Formula	Space group	Functional	Calculated band gap [eV]	lab value
B23C18N23	P-6m2, #187	HSE06	0.00	-
r-boron monosulfide	-	HSE06	2.93	band gap = 3.1 eV (rhombohedral layered r-BS, powder, 300 K, UV-visible absorption spectroscopy)
Zn4Ni3Ti	R-3m, #166	PBEsol	0.00	-
Mg4CsB3N6	P21/c, #14	HSE06	3.65	-
Na10H(CH3)(CN2)4	P-1, #2	HSE06	4.85	-
UAgCsSe3	Cmcm, #63	r2SCAN+rVV10	0.34	-
La2RaO4	Pnma, #62	HSE06	4.70	-
Ta4Mg5O15	P3, #143	DD-RSH-CAM with spin-orbit coupling	6.69	-
Th2Ga2O7	Fd-3m, #227	HSE06	4.53	-
strontium tungstate	P21/c, #14	HSE06	6.34	-
Cu2BeSiS4	I-42m	HSE06	2.71	-
Ga2CdSiAs4	I-42m, #121	HSE06	1.18	-